* Pd$_2$NiGa in P4/mmm, tetragonal: PET-OMat-S (machine-learned potential) shear modulus (VRH average) 57.75 GPa, isotropic Young's modulus in the Voigt–Reuss–Hill (VRH) scheme 154.8 GPa, elastic stiffness coefficient c$_{11}$ 228.3 GPa, elastic stiffness coefficient c$_{12}$ 123.2 GPa, elastic stiffness coefficient c$_{13}$ 140.3 GPa, elastic stiffness coefficient c$_{33}$ 194.9 GPa
* w-InN, -3% biaxial strain in the (10-10) plane: DFT-r2SCAN average volume per atom 15 A^3/atom; vs measured: unstrained InN (P63mc): volume 15.39 Å³/atom (diffraction)
* Ca$_3$AgMg$_2$ in P4/mmm, tetragonal, on the lattice of Ca3AgIn2: HSEsol electronic DOS in a window of about ±0.2 eV centered on the Fermi energy 0.664 states/eV per atom
* Co$_5$Ni in P4/mmm, tetragonal, on the lattice of Rh5Ni: DFT-r2SCAN electronic DOS in a window of about ±0.2 eV centered on the Fermi energy 0.878 states/eV per atom, spin polarisation near the Fermi level -70.76 %, highest spin moment of any atom 2.074 μ_B
* Ca2Cu2PAs in P-6m2, -0.8% uniaxial strain along [1-100]: MACE-MPA-0 (machine-learned potential) average volume per atom 19 A^3/atom
* Pd2NiSn4 in R-3m: optB86b-vdW electronic DOS in a window of about ±0.2 eV centered on the Fermi energy 0.387 states/eV per atom
* CaAl$_2$Te$_2$Se$_2$ in Pnc2, orthorhombic, on the lattice of SrAl2Te2Se2: DFT-HSE06 calculated energy gap 2.8 eV
* TaAlC$_2$ in P4/mmm, tetragonal, on the lattice of HfAlC2: DFT-PBEsol (remark: without LO-TO splitting) ω$_{max}$(Γ) 560 cm⁻¹
* KNa$_2$ZnH$_5$ in Immm, orthorhombic: DFT-PBEsol heat of formation -0.1 eV per atom
* cubic perovskite BaSiO3 in Pm-3m: DFT (LDA) CBM effective mass 0.27 m_0
* SrNiAgZn in R3m, rhombohedral: MACE-MPA-0 (machine-learned potential) (remark: without LO-TO splitting) ω$_{max}$(Γ) 181 cm⁻¹
* NbIr$_3$ in Pm$\bar{3}$m, cubic, +3% uniaxial strain along [110], other dimensions held: PET-MAD-S 1.6 (machine-learned potential) lowest zone-center optical phonon frequency (negative if imaginary) 102.7 cm⁻¹
* Fe$_2$RuCo$_3$Ga$_6$ in C2/m, monoclinic: DFT-r2SCAN (remark: doubtful) Fe–neighbour distance averaged over the 8 closest atoms 2.522 Å, Ru–neighbour distance averaged over the 8 closest atoms 2.517 Å
* TiV$_2$Mn$_3$ in P4/mmm, tetragonal: DFT-r2SCAN (remark: doubtful) heat of formation -0.2 eV per atom
* CoInSb in F$\bar{4}$3m, cubic: DFT-PBEsol elastic-constant Debye temperature T$_D$ 269.4 K
* Sc$_2$AuIn in P4/mmm, tetragonal: DFT-PBEsol heat of formation -0.7 eV per atom
* Sr2FeO2F2 in I4/mmm, -1.2% uniaxial strain along [110]: DFT-PBEsol net magnetization 0.4 μ_B/atom
* Li2TeIBr5 in Cm: rVV10 average volume per atom 29 A^3/atom
* CsKRbBiF$_6$ in R3, rhombohedral: r2SCAN+D3(BJ)-ATM heat of formation -2.9 eV per atom
* W$_3$MoS$_2$Se$_6$ in Pmm2, orthorhombic: DFT (LDA) average volume per atom 19 A^3/atom
* Br2CsFHRb3 in Pm, #6: DFT-PBEsol static relative permittivity 8
* NbWS$_4$ in P2/m, monoclinic: HSE06+D3(BJ) (remark: doubtful: the cell and its end members may not have kept one structure) mixing enthalpy with respect to R$\bar{3}$m NbS$_2$ and R$\bar{3}$m WS$_2$ 6.670 meV/atom
* BaCF in C2/m, monoclinic, +2.4% biaxial strain in the (001) plane: DFT-r2SCAN lattice parameter a 7.899 Å, b lattice parameter 4.488 Å, c-axis lattice parameter 7.486 Å, ρ 4.229 g cm⁻³, average nearest-neighbor distance 2.165 Å, shortest Ba nearest-neighbour distance 2.621 Å
* Ba$_2$Eu$_2$InGa$_3$Al$_4$ in I4mm, tetragonal: PET-OMat-S (machine-learned potential) average volume per atom 28 A^3/atom